Benchmark for ScB12 (Fm-3m)

### Density
| source | value | notes |
|---|---|---|
| GGA-PBE | 2.85 g/cm³ | calculated |
| r²SCAN | 2.86 g/cm³ | calculated |
| r²SCAN+rVV10 | 2.87 g/cm³ | calculated |
| GGA-PBEsol | 2.893 g/cm³ | calculated |
| experiment | 2.836 g/cm³ | cubic, X-ray density |

### Volume
| source | value | notes |
|---|---|---|
| r²SCAN | 7.79 Å³/atom | calculated |
| PET-OMat-S (machine-learned potential) | 7.81 Å³/atom | calculated |
| GGA-PBEsol | 7.71 Å³/atom | calculated |
| HISS | 7.638 Å³/atom | calculated |
| PBEsol+D3(BJ)-ATM | 7.598 Å³/atom | calculated |
| DFT-LDA | 7.522 Å³/atom | calculated |
| HSE | 7.725 Å³/atom | calculated |
| MACE-MPA-0 (machine-learned potential) | 7.81 Å³/atom | calculated |
| GGA-PBE | 7.82 Å³/atom | calculated |
| RPBE | 7.849 Å³/atom | calculated |
| rSCAN | 7.752 Å³/atom | calculated |
| r²SCAN+rVV10 | 7.77 Å³/atom | calculated |
| PET-MAD-S 1.6 (machine-learned potential) | 7.788 Å³/atom | calculated |
| LAK | 7.846 Å³/atom | calculated |
| experiment | 7.80 Å³/atom | diffraction |

### Lattice constant a
| source | value | notes |
|---|---|---|
| GGA-PBEsol | 7.37 Å | calculated |
| r²SCAN | 7.403 Å | calculated |
| experiment | 7.422 Å | UB12 type, X-ray powder diffraction |
| experiment | 7.402 Å | UB12 type, single crystal, single-crystal X-ray diffraction |